Formula & Space group & Case & Theory & Remark & Result & expt. \\
\hline
orthorhombic Lu3NbO7 & Pnma, orthorhombic & - & HSE06 & - & calculated smallest direct gap 4.407 eV & Lu3NbO7 (alloy, Fm-3m): band gap 3.8 eV (absorption edge in optical transmission) \\
monoclinic GeMg3O8Sn4 & Pm, monoclinic & pressure: 1.5 GPa & HSE06 & - & calculated smallest direct gap 1.330 eV & - \\
triclinic C8H6F3NO & P-1, triclinic & pressure: 3 GPa & evGW@r2SCAN & - & calculated smallest direct gap 6.199 eV & - \\
tetragonal Cd2Pb3S5 & I4/mmm, tetragonal & -0.75% isotropic strain within the (100) plane & r2SCAN+rVV10 & - & calculated smallest direct gap 0.853 eV & - \\
tetragonal CaO5Pb4 & I4/m, tetragonal & - & HSE06 & - & calculated smallest direct gap 1.396 eV & - \\
orthorhombic ordered Mg0.5Zn0.5Te & Pmn21, orthorhombic & uniaxial strain ∥ [100]: +2% & LAK & - & calculated smallest direct gap 2.428 eV & - \\
Ag2SnCl6 & R-3 & -2% biaxial strain in the (0001) plane & DD-PBE0 & - & calculated smallest direct gap 3.981 eV & - \\
monoclinic Ca4SeSr2Te5 & C2/m, monoclinic & uniaxial strain ∥ [010]: +1% & MS0 & - & calculated smallest direct gap 2.711 eV & - \\
tetragonal ClFNa & I4/mmm, tetragonal & -0.8% isotropic strain within the (110) plane & HSE06 & - & calculated smallest direct gap 3.867 eV; strain energy 0.470 meV/atom; average in-plane stress (tensile positive) -0.342 GPa & - \\
monoclinic Li2S6Sc2Si & Cc, monoclinic & - & HSE06 & - & calculated smallest direct gap 3.771 eV; VRH shear modulus G 14.32 GPa; isotropic Young's modulus in the Voigt–Reuss–Hill (VRH) scheme 36.18 GPa; Poisson's ratio from the Hill-averaged bulk and shear moduli 0.264; vL (polycrystal) 4.465 km/s; polycrystalline shear wave velocity 2.530 km/s & - \\
orthorhombic InS & Pnnm, orthorhombic & uniaxial strain ∥ [100]: +3% & LDA & - & calculated smallest direct gap 1.707 eV & unstrained InS (Pnnm): smallest direct gap 2.45 eV (single crystal, 290 K, electroreflectance) \\
rhombohedral Cd3PbS3Se & R3m, rhombohedral & pressure: 4 GPa & HSE06 & - & calculated smallest direct gap 1.994 eV & - \\
monoclinic Cd3Hg2Te6Zn & Cm, monoclinic & -1.5% isotropic strain within the (001) plane & r2SCAN-L & - & calculated smallest direct gap 0.485 eV & - \\
monoclinic Cd4S3Se3Sn2 & Cm, monoclinic & in the Pb4Sn2S3Se3 lattice & GW (G0W0 from PBEsol) & doubtful: the cells may differ in a second way, such as a distortion that only some of them made, so their differences needn't come from the stated change & calculated smallest direct gap 1.256 eV & - \\
orthorhombic F & Fmmm, orthorhombic & pressure: 2 GPa & PBEsol+D3(BJ) & - & calculated smallest direct gap 2.450 eV & - \\
tetragonal CuInSiTe4 & I-4, tetragonal & - & DD-RSH-CAM & - & calculated smallest direct gap 1.998 eV & - \\
triclinic C18H4Cl4As4S4 & P-1, triclinic & uniaxial strain ∥ [001]: +1.5% & rVV10 & - & calculated smallest direct gap 0.859 eV & - \\
monoclinic GeO3Pd & C2/m, monoclinic & - & rev-vdW-DF2 & - & calculated smallest direct gap 0.853 eV & - \\
monoclinic Br4PbRb2 & C2/m, monoclinic & - & PBE0 & - & calculated smallest direct gap 4.573 eV & - \\
orthorhombic Cu2S4SnZn & Pmn21, orthorhombic & - & CAM-B3LYP & - & calculated smallest direct gap 4.181 eV & - \\
tetragonal MoO4Sr & I41/amd, tetragonal & - & PBEsol & - & calculated smallest direct gap 3.895 eV & - \\
YScCu2Te4 & P2/m & - & SCAN0 & - & calculated smallest direct gap 2.022 eV; median of the optical transition energies 4.898 eV & - \\
triclinic Hg2MgS6Zn3 & P1, triclinic & - & HSE06 & - & calculated smallest direct gap 2.362 eV; VRH shear modulus G 25.32 GPa; isotropic Young's modulus in the Voigt–Reuss–Hill (VRH) scheme 67.38 GPa; Poisson's ratio from the Hill-averaged bulk and shear moduli 0.331; vL (polycrystal) 4.444 km/s; polycrystalline shear wave velocity 2.235 km/s & - \\
monoclinic CH5NO2 & Pc, monoclinic & pressure: 4 GPa & r2SCAN+D4 & - & calculated smallest direct gap 4.511 eV & - \\